First-principles data

Crystal  Space group  observed  Theory  Cell volume per atom [Å^3/atom]
orthorhombic Ni2BiS  #51  -  rev-vdW-DF2  17.6
hexagonal LaB4C4  #187  -  WC  12.8
orthorhombic SrNiGe2  #65  -  MACE-MPA-0 (machine-learned potential)  20.4
hexagonal Ti5Co  #194  -  DFT-r2SCAN  15.9
tetragonal Pd7In  #139  -  MACE-MPA-0 (machine-learned potential)  16.0
monoclinic AlGaS2I2  #7  -  r2SCAN+D3(BJ)  29.6
trigonal Sr2CN2F2  #164  -  PET-MAD-S 1.6 (machine-learned potential)  16.9
ScSiGeTaO8  I-4m2  -  DFT-PBEsol  10.8
tetragonal Y3Ru2Ni  #123  -  DFT-r2SCAN  19.4
Cs2AlGaH4  Pm  -  DFT-r2SCAN  23.1
monoclinic Co2Pd2Ni5  #12  -  SevenNet-0 (machine-learned potential)  12.0
orthorhombic TiAg4Al  #65  -  EAM (force field)  17.7
monoclinic Cr3WB4  #7  -  DFT-r2SCAN  8.8
orthorhombic NbCoP  #62  -  DFT-PBEsol  12.4
hexagonal Hf3Co2Cu3  #189  -  DFT-r2SCAN  15.2
monoclinic Ca3Au9Sn2  #12  -  DFT-r2SCAN  21.8
trigonal ordered Cd0.5Hg0.5Te  #156  -  DFT-HSE06  35.4
tetragonal BaSrSnGeN4  #82  -  DFT-HSE06  16.4
monoclinic Zn2CdHgTe3Se  #8  -  DFT-r2SCAN  30.2
Rh2CuAl8  C2/m  -  PET-MAD-S 1.6 (machine-learned potential)  15.0
tetragonal ZrTaAg  #129  -  DFT-PBEsol  18.7
Cs2AgBiBr6  Fm-3m  -  PET-MAD-S 1.6 (machine-learned potential)  36.4
cubic W4Ta7Mo5  #215  -  optB88-vdW  16.7
tetragonal TaRuO4  #109  -  MACE-MPA-0 (machine-learned potential)  11.5
monoclinic HfTiZr8In2  #12  -  HISS  22.4
monoclinic MgCu2SiS3Se  #8  -  DFT-PBEsol  19.1
rhombohedral KPrO2  #166  volume 17.83 Å³/atom (diffraction)  MACE-MPA-0 (machine-learned potential)  18.7
CdO  Pm-3n  CdO (Fm-3m): volume 12.95 Å³/atom (diffraction)  DFT-r2SCAN  20.3
orthorhombic Zr2MoSi6  #21  -  DFT-PBEsol  15.1
orthorhombic Sc4Sb3S  #65  -  DFT-HSE06  23.3
CaCd2SbBr3  P4/mmm  -  DFT-PBEsol  29.4
orthorhombic Co2Ni3Al3  #38  -  DFT-PBEsol  11.2